With BLYP, we obtain for In1 Pd2 (space group C2/m) a computed Eg of 0.00 eV.
Calculations on ordered Sc2Hf1.5Zr1.5Co2 (space group P-1) with HSE06 yield a computed Eg of 0.00 eV.
With HSE06, we obtain for orthorhombic SrMoO3 a computed Eg of 0.00 eV.
Calculations on Be1 Te2 Zn1 (space group Cm) with GW (G0W0@r²SCAN) yield a computed Eg of 2.78 eV.
With optB88-vdW, we obtain for the (010) facet of Ir1 La2 Pd1 (space group Amm2) (3.9 Å film) a computed Eg of 0.00 eV.
With HSE06, we obtain for the (100) surface of YNiSiN (space group P4/nmm) (9.0 Å film) a computed Eg of 0.00 eV.
Calculations on the (10-10) facet of Ag3 Ge1 Si2 Y3 (space group P-62m) (18.1 Å film) with HSE06 yield a computed Eg of 0.00 eV.
Calculations on the (010) facet of Ag2 Ge1 S3 (space group P21/c) (9.7 Å film) with PBEsol yield a computed Eg of 1.39 eV. When bulk Ag2 Ge1 S3 (Cmc21) is measured, the band gap is 1.98 eV (optical absorption edge).
With HISS, we obtain for Ag8 Y1 (space group I4/mmm) a computed Eg of 0.00 eV.
With r²SCAN+rVV10, we obtain for the (11-20) facet of Co3 Ni1 (space group R-3m) (3.7 Å film) a computed Eg of 0.00 eV.
Calculations on the (010) surface of AgBi2Se3Cl (space group P21/m) (8.2 Å film) with HISS yield a computed Eg of 1.78 eV.
Calculations on the (100) facet of Co1 Hf1 Pt2 (space group I4/mmm) (3.9 Å film) with HSE06 yield a computed Eg of 0.00 eV.
With LDA, we obtain for the (10-10) facet of Cl6 Li1 Ti1 Tl2 (space group R-3) (4.0 Å film) (remark: doubtful: the gap is so narrow that the bands may be crossed or inverted) a computed Eg of 0.04 eV.
With HISS+SOC, we obtain for a slab model of the (001) surface of Ca1 Sn1 Zn1 (about 8 Å thick (on the ordered crystal's own axes)) a computed Eg of 0.00 eV.
With HSE06, we obtain for Ba1 Pt1 S6 (space group P-1) a computed Eg of 2.39 eV.
Calculations on a (11-20) film of BaCdOS (about 8 Å thick (on the ordered crystal's own axes), with Ca for the outermost Ba) with HSE06 yield a computed Eg of 3.30 eV.